Crystal, Space group, Method, Volume [Å³ per atom], expt.
TiS3, P2_1/m, PBE, 20.8, "volume 18.12 Å³/atom (293 K, diffraction)"
Nb2CAs MAX phase, P63/mmc, optB88-vdW, 14.5, -
CsTbCdSe3, Cmcm, revPBE, 34.8, "volume 31.23 Å³/atom (153 K, diffraction)"
zircon-type VHoO4, -, vdW-DF2, 14.1, volume 12.98 Å³/atom (diffraction)